DFT results

formula	space group	case	measured	functional	remark	calculated bandgap energy [eV]
NiCoFe2	Cm	-	-	r²SCAN+rVV10	-	0.00
alpha-quartz silicon dioxide	-	-	band gap 9.0 eV (quartz, approximate)	HSE06@PBE	-	7.59
InScSi2O7	C2	-	-	HSEsol	-	5.36
SnIn	-	(010)-cut slab, ≈10-Å-thick layer, film plane {110} in the underlying cubic frame, outermost In exchanged for Cd	-	WC	-	0.00
tantalum hemicarbide(001)	Pbcn	t_film = 5.4 Å	bulk Ta2C (hexagonal): band gap 0 eV (metallic, no gap)	WC	-	0.00
ZnMg4O5(110)	I4/mmm	t_film = 6.3 Å	-	revPBE+D3(BJ)	-	2.92
GaInSe2	R3m	-	-	PBE+D3(BJ)	-	0.33
SrPb	Cmcm	(010) surface, 12.4 Å film	-	r2SCAN	-	0.00
nickeline (NiAs)	P63/mmc	(11-20) surface, 5.4 Å film	bulk NiAs (niccolite, P63/mmc): band gap 0 eV (metallic, no gap)	PBEsol	-	0.00
Cd2STe	P3m1	-	-	HSE06	-	0.87
m-gallium(II) telluride	-	free-standing 2D crystal, number of layers: 1	GaTe (C2/m): band gap 1.67 eV (nanostructure, 4 layers, room-temperature photoluminescence peak)	HSE06@PBE	doubtful: the k-mesh, or the interpolation on it, may be too coarse	1.77
NbVO4(100)	I-4m2	t_film = 7.7 Å	-	PBEsol	-	0.00